A (10-10)-oriented surface of mercury zinc oxide (HgZnO2) (R-3m) (5.5 Å thick film) was studied in HSE06, where its calculated band gap equals 1.13 eV.
Within r²SCAN+SOC, NbRhAu intermetallic (I4mm) is found to have a calculated band gap of 0.00 eV.
potassium lithium titanium selenide (K2Li2TiSe4) (C222) was studied in r²SCANh, where its calculated band gap equals 2.77 eV.
Within HSE06, a (110)-oriented surface of MgZrPdAg intermetallic (F-43m) (13.9 Å thick film) is found to have a calculated band gap of 0.00 eV.
Within HSE06, a thin (100)-oriented layer of Au2Ag3 intermetallic (approx. thickness 10 Å, Cd instead of the outermost Ag) is found to have a calculated band gap of 0.00 eV.
Within HSE06, the (010) surface of NaTmS2O8 (P21/m) (10.3 Å film) is found to have a calculated band gap of 4.62 eV.
ZrOsFeSn intermetallic (P-43m) was studied in HISS, where its calculated band gap equals 1.72 eV.
Within rVV10, a nanosheet of strontium calcium iodide (Sr2CaI6) (C2/m) (layer number N = 1) is found to have a calculated band gap of 3.88 eV.
ScMo2Al2In2 (Imm2) was studied in SCAN, where its calculated band gap equals 0.00 eV.
Within HSE06, cesium yttrium manganese bromide (CsYMnBr6) (P312) is found to have a calculated band gap of 4.75 eV.
In experiments on bulk Co (phase not stated), the band gap is 0 eV (a metal, no gap). The (0001) surface of Co (P6/mmm) (5.6 Å film) was studied in PBEsol+DMFT, where its calculated band gap equals 0.00 eV.
A (10-11)-oriented surface of strontium osmium oxide (SrOs2O6) (P-31m) (6.8 Å thick film) was studied in HSE06, where its calculated band gap equals 0.67 eV.
BSi2P (I-42d) was studied in HSE06, where its calculated band gap equals 0.97 eV.
hafnium zirconium sulfide (HfZr3S8) (P2/m) was studied in HSE06+D3(BJ), where its calculated band gap equals 1.67 eV.
Within HISS, PdAu3In3Sn3 (P3m1) is found to have a calculated band gap of 0.00 eV.
Measurements on LaAl (Cmcm) find a band gap of 0 eV (a metal, no gap). Within PBEsol, LaAl intermetallic (Cmcm) is found to have a calculated band gap of 0.00 eV.
calcium vanadium chromium boride (CaVCrB6) (Imm2) was studied in OFR2, where its calculated band gap equals 0.00 eV.
Within HSE06, vanadium zinc nitride (V2ZnN) (R-3m) is found to have a calculated band gap of 0.00 eV.
A (110)-oriented surface of magnesium cadmium telluride (MgCdTe2) (Pmc21) (11.9 Å thick film) was studied in HSE06, where its calculated band gap equals 2.61 eV.
A (10-10)-oriented surface of magnesium nickel arsenide (Mg2Ni3As) (P63/mmc) (12.9 Å thick film) was studied in HSE06, where its calculated band gap equals 0.00 eV.
Within HSE06, the (001) surface of HfVO4 (P21/c) (14.6 Å film) is found to have a calculated band gap of 1.05 eV.
A (11-20)-oriented surface of indium aluminum antimonide (InAlSb2) (R3m) (9.0 Å thick film) was studied in HSE06@PBE, where its calculated band gap equals 1.35 eV.
RuAsSe (P21/c) was studied in HISS, where its calculated band gap equals 1.44 eV.
Ti2Ag intermetallic (I4/mmm) was studied in r²SCAN+D3(BJ), where its calculated band gap equals 0.00 eV.
Within LDA, a (001)-oriented surface of YAu2 intermetallic (I4/mmm) (17.9 Å thick film) is found to have a calculated band gap of 0.00 eV.
Within PBEsol, Mg6SeSTe4 (Cm) (remark: doubtful: it relaxed to a cell whose proportions differ from the given one's by over 8%) is found to have a calculated band gap of 1.97 eV.
The (11-20) surface of MgS2 (R-3m) (7.9 Å film) was studied in LDA, where its calculated band gap equals 0.97 eV.
The (001) surface of Ti2CrCN2 (Immm) (13.3 Å film) was studied in HISS, where its calculated band gap equals 0.00 eV.
Within r²SCAN+D3(BJ)-ATM, Y2BiPS2 (P-4m2) is found to have a calculated band gap of 0.00 eV.
A (110)-oriented surface of Ti2VSn intermetallic (P4/mmm) (9.3 Å thick film) was studied in HSE06, where its calculated band gap equals 0.00 eV.
CaH2PbO2Br2 (Cm) was studied in r²SCAN+rVV10, where its calculated band gap equals 3.67 eV.
Au2Cu13 intermetallic (P-1) was studied in r²SCAN, where its calculated band gap equals 0.00 eV.